Calculated properties

Experimentally, CuAlS2 (I-42d) has a band gap of 3.5 eV (optical absorption and thermoreflectance). DFT-PBEsol gives chalcopyrite CuAlS2 [I-42d] a calculated lowest direct bandgap of 1.764 eV.